Calculated properties

WMoTe4 (P-6m2), +3% biaxial strain in the (0001) plane; PBEsol; calculated E_g^dir: 0.713 eV
K6Si2O7 (P21/c), +0.8% uniaxial strain along [010]; PBEsol; calculated E_g^dir: 3.666 eV
Co3PdSi4 (R3), biaxial ε_∥ = -1%, (10-10) plane; PBEsol; c-axis lattice parameter: 7.796 Å; calculated density: 7.303 g/cm3; mean nearest-neighbour (NN) spacing: 2.323 Å; distance from silicon to the closest atom in its first coordination shell: 2.308 Å; maximum distance from Si to its first-shell neighbors: 2.916 Å; strain perpendicular to the (10-10) plane: 0.945 %
TaW3Mo3 (Cm), -0.5% biaxial strain in the (001) plane; PBE; density of states within about 0.2 eV of the Fermi energy: 0.454 states/eV per atom; strain energy per atom: 1.319 meV per atom; avg. in-plane stress (+ = tension): -2.279 GPa
Ge2Sb2S5, sheet, lattice fixed to that of Ge2Al2S5; PBEsol; electron work function: 4.66 eV
rhombohedral Al4C3, biaxial ε_∥ = +1.5%, (11-20) plane; MACE-MPA-0+D3(BJ) (machine-learned potential); strain energy per atom: 5.027 meV per atom; avg. in-plane stress (+ = tension): 4.625 GPa
HfZnO3 (R32), uniaxial strain ε = +2.25% along [0001]; PBEsol; a-axis lattice constant: 5.225 Å; c-axis lattice parameter: 14.85 Å; calculated density: 8.282 g/cm3; mean nearest-neighbour (NN) spacing: 2.023 Å; distance from hafnium to the closest atom in its first coordination shell: 2.032 Å; maximum distance from Hf to its first-shell neighbors: 2.166 Å
ZrTaSi2 (Pmmm); PET-OMAD-S (machine-learned potential); G_Hill: 54.05 GPa; VRH Young's modulus: 145.2 GPa; ν_H: 0.343; longitudinal acoustic velocity (polycrystalline average): 5.228 km/s; transverse sound velocity v_t of the polycrystalline aggregate: 2.553 km/s; Debye temperature from elastic constants: 335.8 K
ScMnNi4In2 (R-3m), biaxial ε_∥ = +0.75%, (0001) plane; PBE; calculated band gap: 0.00 eV
YMn4Ni5In2 (P4/mbm); PBE; formation energy: -0.07 eV atom⁻¹
ordered W0.5Mo0.5S2 (P-6m2), uniaxial strain ε = +1.2% along [11-20]; PET-OMAD-S+D3(BJ) (machine-learned potential); strain energy per atom: 1.595 meV per atom; applied uniaxial stress (σ > 0 for tension): 2.646 GPa
Li2FeZrF8 (I-4); r2SCAN; magnetic moment per atom: 0.33 μB/atom
NiRu (P4/mmm), on the lattice of NiFe; revPBE; density of states within about 0.2 eV of the Fermi energy: 1.116 states/eV per atom; average band velocity magnitude at E_F: 4.379 10⁵ m/s; maximum spin magnetic moment on a single atom: 0.000 μB
Ga2ScN3 (P6_3mc), uniaxial strain ε = +1.6% along [11-20]; PBE; average Poisson strain: -0.449 %
α-GeSe (Pnma); rVV10; K_0: 29 GPa [experimental value: bulk modulus 37.9 GPa]
ordered Ga0.5Al0.5Ni (Fm-3m); r2SCAN; c44: 120.6 GPa; ν_H: 0.338